Simulation summary

## CuCl2 (space group P21/c)
DFT (r2SCAN) results
ρ_calc: 3.73 g/cc
E_coh per atom: 2.84 eV per atom
experimental value: CuCl2 (C2/m): cohesive energy 192.4 kcal/mol (298 K); CuCl2 (phase not stated): density 3.4 g/cm³ (monoclinic crystals)

## Tl2Te3 (dithallium tritelluride) (space group No. 15)
hybrid DFT (HSE06) results
calculated bandgap energy: 0.91 eV
experimental value: band gap 0.68 eV

## ZrPt4 (space group I4/m)
DFT (PBE) results
ρ_calc: 17.45 g/cc
E_coh per atom: 6.39 eV per atom
DOS at the Fermi level: 1.04 per eV per atom

## MnW2O4 (space group I41/amd)
r2SCAN+U results
altermagnetic (AM) stabilisation energy ΔE = min(E_non-AM) − min(EAM): 110.2 meV per magnetic atom
average altermagnetic spin splitting: 0.070 eV
maximal altermagnetic spin-splitting energy: 0.57 eV

## CaMn4Au3O12 (space group No. 204), double counting: following, kelvin: 600
PBEsol+DMFT at 600 K, paramagnetic results
paramagnetic DMFT band gap: 0.0 eV
largest dynamically screened local magnetic moment along a single axis in the paramagnetic phase (DMFT): 3.7 μB
maximum DMFT instantaneous local moment √⟨m_z²⟩: 3.82 μB

## Ba3Sr2Fe3O12 (space group R3m)
r2SCAN+U results
formation energy: -2.22 eV per atom

## NaNb3Se6 (space group No. 182)
r2SCAN+rVV10 results
maximum local magnetic moment: 0.33 μB
magnetization: 0.00 T
Fermi-level spin polarization magnitude: 0.0 %
energy change from FM to the most stable non-FM ordering: -6 meV per magnetic atom

## CrFeB3 (space group No. 63)
DFT (r2SCAN) results
net spin moment: 0.00 μB per atom

## MnBO3 (space group No. 148)
r2SCAN+U results
formation energy: -2.33 eV per atom

## Fe3TiO6 (space group R3)
r2SCAN+rVV10 results
formation energy: -2.16 eV per atom

## ordered CoGe0.5Si0.5 (space group No. 4)
DFT (r2SCAN) results
ρ_calc: 8.06 g/cc
formation energy ΔEcp relative to the most competing phases: 70 meV per atom
E_coh per atom: 4.72 eV per atom
DOS at the Fermi level: 0.19 per eV per atom

## NdMnGe (space group No. 129)
DFT (r2SCAN) results
ρ_calc: 6.94 g/cc
formation energy ΔEcp relative to the most competing phases: -34 meV per atom
DOS at the Fermi level: 0.08 per eV per atom